Simulation summary

Crystal & Space group & System & measured & Theory & Remark & Result \\
\hline
GeSi2C2Sn & Cm & (010) surface, 6.9 Å film & - & r2SCAN & doubtful: it includes the strain energy of another functional's geometry & surface energy 1.32 J/m² \\
orthorhombic perovskite magnesium metagermanate (001) & - & 7.4 Å film & - & MACE-MPA-0 (machine-learned potential) & - & surface energy 1.19 J/m² \\
Cd$_2$HgCl$_6$ & C2/m & - & - & GLLB-SC & - & m$_e$* 0.60 mₑ \\
ordered Sn$_{0.5}$Ge$_{0.5}$Se & Pmn2$_1$ & point defect Bi$_{\mathrm{Sn}}$, 12.5% Bi & - & rev-vdW-DF2 & - & lattice parameter a 4.027 Å; unit-cell parameter b 11.49 Å; c 4.362 Å; avg. dopant–NN distance (3 neighbors) 2.848 Å; change in average atomic volume -0.324 % \\
Cd$_2$Zn$_2$Se$_3$Te & Pmm2 & point defect Sb$_{\mathrm{Se}}$ (site 2 of 2), 1 in 12 & - & BLYP & doubtful: it includes the strain energy of another functional's geometry & energy of substitution 2.26 eV \\
ordered AlAs$_{0.2}$Sb$_{0.8}$ & R3m & - & - & PBEsol & - & average volume per atom 28.0 Å³ per atom \\
LiMg$_3$Ag$_4$ & Im$\bar{3}$m & point defect Ag$_{\mathrm{Mg}}^{×}$, 32-atom cell & - & PBE & doubtful & N(E) within ~0.4 eV of E$_F$ 0.296 states/eV per atom \\
NbWS3Se & P3m1 & neutral H interstitial, 24-atom cell & - & LDA & - & N(E) within ~0.4 eV of E$_F$ 0.284 states/eV per atom \\
TiCu2 & Cmcm & - & - & r2SCAN+rVV10 & - & N(E) within ~0.2 eV of E$_F$ 0.521 states/eV per atom \\
ordered In$_{0.5}$Sc$_{0.5}$N & P3m1 & point defect V$_{\mathrm{N}}^{×}$ (next to 1 In and 3 Sc), under -1% of biaxial strain in the (0001) plane, 36-atom cell, from the pure elements & - & PBEsol & - & formation energy 3.23 eV \\
Sn3Si5 & Cm & - & - & PET-MAD-S 1.6 (machine-learned potential) & - & formation enthalpy 0.22 eV per atom \\
MgZnO2 & C2/m & (010) surface, 7.6 Å film & - & LDA & doubtful: it includes the strain energy of another functional's geometry & surface energy 2.14 J/m² \\
ferroelectric LiNbO3 & R3c & (11-20) surface, 7.7 Å film & - & PBEsol & - & VBM depth below vacuum 7.19 eV \\
WMoS$_2$Te$_2$ & Cm & - & - & GLLB-SC & - & m$_e$* 0.58 mₑ \\
Hf$_2$TeSO$_{10}$ & Pmc2$_1$ & - & - & r2SCAN & doubtful: it includes the strain energy of another functional's geometry & HfSO$_5$–HfTeO$_5$ mixing energy (Pnma endmembers as reference) 40.60 meV atom⁻¹ \\
AuYS$_2$ (11$\bar{2}$0) & P3m1 & 11.0 Å film & - & PBE & - & VBM depth below vacuum 4.06 eV \\
cadmium(II) sulfate & Cmcm & - & - & r2SCAN+D4 & doubtful & harmonic mean of the directional hole effective masses 3.357 mₑ \\
cadmium(II) chloride & R$\bar{3}$m & - & band gap 6.4 eV (single crystal, near-normal-incidence reflectance) & HSE06@PBE & - & theoretical E$_g$^dir 4.949 eV \\
RuNiSi$_2$ (100) & Pmn2$_1$ & 4.5 Å film & - & HSE06 & - & work function 4.63 eV \\
potassium tetrafluoroaurate(III) & I4/mcm & - & - & HSE06@PBE & - & theoretical largest spacing between adjacent energy levels near the Fermi level 4.456 eV; theoretical energy gap between occupied and unoccupied states 4.456 eV \\
GeAsSe & - & point defect Ga$_{\mathrm{Ge}}$ (site 1 of 2) in a sheet, 25% Ga & - & PBEsol & doubtful & net spin magnetisation per cell 0.474 Bohr magnetons; largest on-site spin moment 0.037 Bohr magnetons \\
ordered W$_{0.25}$Mo$_{0.75}$C & Imm2 & - & - & r2SCAN & - & N(E) within ~0.4 eV of E$_F$ 0.186 states/eV per atom \\
rock-salt titanium monocarbide & Fm$\bar{3}$m & point defect N$_{\mathrm{C}}$, 1 in 27 & - & PBE & doubtful & energy of substitution -2.02 eV \\
ordered CdS$_{0.5}$Se$_{0.5}$ & R$\bar{3}$m & point defect Se$_{\mathrm{S}}^{×}$, 28-atom cell & - & PBE & - & N(E) within ~0.4 eV of E$_F$ 0.124 states/eV per atom \\
silver monoxide & P4$_2$/mmc & - & AgO (P21/c): band gap 1.1 eV (upper end of a quoted experimental range) & r2SCAN+D3(BJ) & - & theoretical band gap E$_g$ 0.00 eV \\
CaAg & Cmcm & (010) surface, 17.1 Å film & - & PBE & doubtful & N(E) within ~0.2 eV of E$_F$ 0.687 states/eV per atom \\
Bi2Sb2SeSTe4 & - & sheet & - & PBEsol+D3 & doubtful & E$_{vac}$ − E$_{CBM}$ 4.99 eV \\
B1 lanthanum monoarsenide & - & point defect V$_{\mathrm{La}}^{×}$, 54-atom cell & - & PBEsol & - & mean radial shift ⟨Δr⟩ of the defect's first neighbours (negative if inward) 0.094 Å; maximum displacement of a host atom from its unrelaxed position 0.094 Å \\
SnBiSbTe$_4$ & R3m & ultrathin sheet, 1 layer & - & rev-vdW-DF2 & - & E$_{vac}$ − E$_{CBM}$ 4.52 eV \\
ordered MgS$_{0.5}$Se$_{0.5}$ (11$\bar{2}$0) & P3m1 & 10.3 Å film & - & PBE+D3(BJ) & - & VBM depth below vacuum 6.30 eV \\
Zr3CN2 & I4/mmm & (001) surface, 20.8 Å film & - & r2SCAN & - & work function 2.19 eV \\
HfThSi2O8 & I-4m2 & F substituting for O (site 1 of 2), 1 in 24 & - & PBEsol & doubtful & largest on-site spin moment 0.208 Bohr magnetons \\